compound  space group  case  theory  result  expt.
BiNbO4  No. 63  in the BiVO4 lattice  DFT-PBEsol  onset energy of strong light absorption (abs. coeff. 10/μm) 3.663 eV; optical reflectivity at a wavelength of 589 nm 17.25 %; refractive index at 589 nm 2.421; optical extinction coefficient at a wavelength of 589 nm 0.000; refractive index at 193 nm 2.584; optical extinction coefficient at a wavelength of 193 nm 1.497  -
FrNa2LiCu2P2  C2/m  at 4 GPa  DFT-HSE06  onset energy of strong light absorption (abs. coeff. 10/μm) 1.810 eV; optical reflectivity at a wavelength of 589 nm 34.52 %; refractive index at 589 nm 3.572; optical extinction coefficient at a wavelength of 589 nm 0.957; refractive index at 193 nm 1.419; optical extinction coefficient at a wavelength of 193 nm 1.744  -
PbBiSe2F  P4/nmm  -  WC  onset energy of strong light absorption (abs. coeff. 10/μm) 1.059 eV; optical reflectivity at a wavelength of 589 nm 49.24 %; refractive index at 589 nm 3.482; optical extinction coefficient at a wavelength of 589 nm 2.712; refractive index at 193 nm 1.074; optical extinction coefficient at a wavelength of 193 nm 1.691  -
CrRuP  No. 62  under an applied pressure of 7.5 GPa  rSCAN  onset energy of strong light absorption (abs. coeff. 10/μm) 0.985 eV; optical reflectivity at a wavelength of 589 nm 55.31 %; refractive index at 589 nm 4.920; optical extinction coefficient at a wavelength of 589 nm 2.998; refractive index at 193 nm 1.905; optical extinction coefficient at a wavelength of 193 nm 2.010  -
CdHgGe2P3As  No. 1  -  DFT-HSE06  onset energy of strong light absorption (abs. coeff. 10/μm) 2.088 eV; optical reflectivity at a wavelength of 589 nm 40.05 %; refractive index at 589 nm 4.389; optical extinction coefficient at a wavelength of 589 nm 0.495; refractive index at 193 nm 1.746; optical extinction coefficient at a wavelength of 193 nm 2.541  -
Sr2OTe  No. 129  under an applied pressure of 8 GPa  DFT-HSE06  onset energy of strong light absorption (abs. coeff. 10/μm) 3.874 eV; optical reflectivity at a wavelength of 589 nm 15.85 %; refractive index at 589 nm 2.323; optical extinction coefficient at a wavelength of 589 nm 0.000; refractive index at 193 nm 2.363; optical extinction coefficient at a wavelength of 193 nm 1.135  -
SbSeBr  No. 156  -  HSE06+D3  onset energy of strong light absorption (abs. coeff. 10/μm) 2.426 eV; optical reflectivity at a wavelength of 589 nm 30.79 %; refractive index at 589 nm 3.454; optical extinction coefficient at a wavelength of 589 nm 0.353; refractive index at 193 nm 1.224; optical extinction coefficient at a wavelength of 193 nm 2.326  -
chalcopyrite CdSnAs2  I-42d  +1.5% biaxial strain in the (110) plane, other dimensions held  mTASK  onset energy of strong light absorption (abs. coeff. 10/μm) 1.740 eV; optical reflectivity at a wavelength of 589 nm 37.09 %; refractive index at 589 nm 3.791; optical extinction coefficient at a wavelength of 589 nm 1.072; refractive index at 193 nm 1.643; optical extinction coefficient at a wavelength of 193 nm 2.222  unstrained CdSnAs2 (I-42d): refractive index = 3.7 (experimental value quoted from a compilation)
In4AlP4Sb  No. 44  under an applied pressure of 1 GPa  DFT-PBEsol  onset energy of strong light absorption (abs. coeff. 10/μm) 1.980 eV; optical reflectivity at a wavelength of 589 nm 37.28 %; refractive index at 589 nm 4.047; refractive index at 193 nm 1.041; optical extinction coefficient at a wavelength of 193 nm 2.382  -
CH6N3O4Re  No. 2  under an applied pressure of 6 GPa  DD-RSH-CAM+SOC  onset energy of strong light absorption (abs. coeff. 10/μm) 6.379 eV; optical reflectivity at a wavelength of 589 nm 8.779 %; refractive index at 589 nm 1.842; optical extinction coefficient at a wavelength of 589 nm 0.000; refractive index at 193 nm 2.301; optical extinction coefficient at a wavelength of 193 nm 0.160  -
Föppl-structure LiO  -  under uniaxial strain of -0.75% in the [1-100] direction  DFT-PBEsol  onset energy of strong light absorption (abs. coeff. 10/μm) 4.152 eV; optical reflectivity at a wavelength of 589 nm 10.97 %; refractive index at 589 nm 1.990; optical extinction coefficient at a wavelength of 589 nm 0.035; refractive index at 193 nm 1.828; optical extinction coefficient at a wavelength of 193 nm 0.016  -
SnSi5N8  No. 6  -  evGW@r2SCAN  onset energy of strong light absorption (abs. coeff. 10/μm) 6.479 eV; optical reflectivity at a wavelength of 589 nm 10.29 %; refractive index at 589 nm 1.944; optical extinction coefficient at a wavelength of 589 nm 0.000; refractive index at 193 nm 2.340; optical extinction coefficient at a wavelength of 193 nm 0.141  -
CFN  No. 107  under an applied pressure of 2 GPa  r2SCAN+D3(BJ)  onset energy of strong light absorption (abs. coeff. 10/μm) 7.695 eV; optical reflectivity at a wavelength of 589 nm 5.220 %; refractive index at 589 nm 1.592; optical extinction coefficient at a wavelength of 589 nm 0.000; refractive index at 193 nm 1.908; optical extinction coefficient at a wavelength of 193 nm 0.000  -
Ca3CdS4  No. 47  -  evGW0@r2SCAN  onset energy of strong light absorption (abs. coeff. 10/μm) 4.697 eV; optical reflectivity at a wavelength of 589 nm 14.96 %; refractive index at 589 nm 2.262; optical extinction coefficient at a wavelength of 589 nm 0.000; refractive index at 193 nm 2.560; optical extinction coefficient at a wavelength of 193 nm 0.978  -
BiPO4  No. 141  -  DFT-r2SCAN  onset energy of strong light absorption (abs. coeff. 10/μm) 5.226 eV; optical reflectivity at a wavelength of 589 nm 11.47 %; refractive index at 589 nm 2.024; optical extinction coefficient at a wavelength of 589 nm 0.000; refractive index at 193 nm 2.382; optical extinction coefficient at a wavelength of 193 nm 1.065  -
Mg4ZnHgAs4  P3m1  -4.5% uniaxial strain along [0001]  DFT-HSE06  onset energy of strong light absorption (abs. coeff. 10/μm) 1.942 eV; optical reflectivity at a wavelength of 589 nm 38.03 %; refractive index at 589 nm 4.097; optical extinction coefficient at a wavelength of 589 nm 0.685; refractive index at 193 nm 1.356; optical extinction coefficient at a wavelength of 193 nm 2.629  -